PET-MAD-S 1.6 (machine-learned potential) gives orthorhombic Al2ZnAgBa in Imm2 a Hill shear modulus of 22.91 GPa, a modulus of elasticity (Hill average) of 59.11 GPa, a νH of 0.290, a polycrystalline longitudinal sound velocity of 3.850 km/s, a polycrystalline transverse sound velocity of 2.095 km/s and a θD from the mean sound velocity of 244.0 K.

r2SCAN gives beta-TeO3 (ε_biax = -1.5% in the (11-20) plane) an a of 4.895 angstrom, a c lattice constant of 12.88 angstrom, a mass density of 6.480 g/cm3, an avg. NN distance rNN of 1.906 angstrom, a shortest O nearest-neighbour distance of 1.902 angstrom and a d_max from O to its first coordination shell of 1.915 angstrom. Measurements on unstrained TeO3 (R-3c) find a = 4.901, c = 13.03 Å (powder X-ray diffraction) and a density of 5.08 g/cm³ (288 to 298 K).

r2SCAN gives CuIn4AlSe8 in P-42m an E_f of -0.71 eV per atom.

r2SCAN predicts that orthorhombic Zn3BeS2Se2 in Amm2 has an a of 3.826 angstrom, a lattice constant b of 7.621 angstrom, a c lattice constant of 10.82 angstrom, a mass density of 4.495 g/cm3, an avg. NN distance rNN of 2.277 angstrom and a Se–neighbour distance averaged over the 4 closest atoms of 2.387 angstrom.

TM predicts that LiAlS2 in P-4m2 (remark: doubtful) has a direction-averaged hole mass mh (harmonic mean) of 1.208 m_0.

TPSSh gives LiZrRhSn in F-43m (-1.5% biaxial strain in the (001) plane) a computed band gap of 1.75 eV.

r2SCAN gives tetragonal Mo2Hf2C3 in I4/mmm a near-Fermi-level density of states (DOS, window half-width ≈ 0.2 eV) of 0.450 states/eV per atom.

PBEsol gives trigonal Zn2HgTe3 in P3m1 a Hill shear modulus of 19.51 GPa, a modulus of elasticity (Hill average) of 51.38 GPa, a stiffness matrix element C11 of 75.61 GPa, a stiffness matrix element C12 of 32.76 GPa and a stiffness matrix element C13 of 29.66 GPa.